When TaSbO4 (space group C2/c) is calculated with DFT (r2SCAN), the volume per atom is 13.7 Å³/atom. Experimentally, TaSbO4 (Pnna) has a volume of 13.37 Å³/atom (diffraction). We ran DFT (r2SCAN) on NaTi2N3 (space group Cmc21) and found that its volume per atom is 13.4 Å³/atom. We ran DFT-PBEsol on MgZnP2 (space group P4/mmm) and found that its volume per atom is 16.9 Å³/atom. We ran r2SCAN+rVV10 on LiIrS2 (space group R-3m) and found that its volume per atom is 15.8 Å³/atom. We ran DFT (r2SCAN) on OsSbSe (space group P21/c) and found that its volume per atom is 20.2 Å³/atom. We ran DFT (r2SCAN) on Ca2GaSi3 (space group R3m) and found that its volume per atom is 22.4 Å³/atom. When RbAlBr3 (space group P21/c) is calculated with DFT (r2SCAN), the volume per atom is 37.5 Å³/atom. We ran DFT (r2SCAN) on Ca2AlSbO6 (space group P21/c) and found that its volume per atom is 11.0 Å³/atom.